First-principles data

With r²SCAN, we obtain for the Ca_In defect in rhombohedral In2O3 (1 out of 16) a net spin moment of the cell of 1 μB and a largest spin moment on one atom of 0.086 μB.
Calculations on ZrSe2 (100) (space group Pca21) (thickness t = 10.0 Å) with GGA-PBEsol yield an ionization potential of 4.11 eV. In experiments on ZrSe2 (P-3m1), the ionisation energy is 6.12 eV (single crystal, (001) face, photoemission).
Calculations on a neutral H interstitial in MgZn6O7 (space group Cm) (28-atom cell, from the pure elements) with HSE (remark: doubtful: it includes the strain energy of another functional's geometry) yield a formation energy of 1.91 eV.
Calculations on YF3 (0001) (space group P-3c1) (thickness t = 6.9 Å) with r2SCAN+SOC yield a theoretical band gap of 8.04 eV.
Calculations on HfZrVSe6 (space group R3) with DFT-LDA yield a spin polarisation near the Fermi level of 60.23 % and a largest spin moment on one atom of 1.082 μB.
Calculations on a (001) slab of NbV6Mo2 (approximately 9 Å thick, indexed in the unit cell of the ordered structure) with GGA-PBEsol yield a density of states within about 0.2 eV of the Fermi level of 1.382 states/eV per atom.
Calculations on SrCaPtAl (space group R3m) with GGA-PBEsol yield a theoretical band gap of 0.00 eV.
Calculations on the V_Ru⁰ defect in TaRuCoGa (space group F-43m) (32-atom simulation cell, with respect to the elemental phases) with r²SCAN yield a formation energy of 1.94 eV.